Calculated properties

Nb2MoIrO8 [Imm2] by MS1 => volume 11.4 Å³ per atom
Zr5Ru4In [P4/mmm], -2.4% uniaxial strain along [100] by mBEEF => volume 17.9 Å³ per atom
Ag3VO4 [I-42m] by MS1 => volume 15.6 Å³ per atom; vs measured: Ag3VO4 (C2/c): volume = 14.58 Å³/atom (100 K, diffraction)
Bi₂AsSe₂ [C2/m, monoclinic], pressure: 8 GPa by PET-OMAD-S+D3(BJ) (machine-learned potential) => volume 22.4 Å³ per atom